Calculated properties

Pd3IrGeSi3 (R3), at 4.5 gigapascals | GGA-PBEsol | volume per atom: 14 A^3/atom
Mo2WN3 (P-3m1) | r²SCAN | mean density of states in a window of roughly ±0.4 eV centred on EF: 0.435 states/eV per atom
cubic barium dichloride (Fm-3m) | PBE+D3(BJ) | Voigt–Reuss–Hill shear modulus: 12.35 GPa | Hill-averaged Young's modulus: 32.81 GPa | ΔE relative to P-62m: 0.34 meV per atom | Poisson's ratio νH in the Hill approximation: 0.329 | isotropic aggregate VP: 3.678 km s⁻¹
4H-carborundum (P6_3mc), under biaxial strain of +1% in the (0001) plane | non-SCC DFTB (tight binding) | volume per atom: 11 A^3/atom; vs observed: unstrained SiC (R3m): volume = 10.35 Å³/atom (diffraction)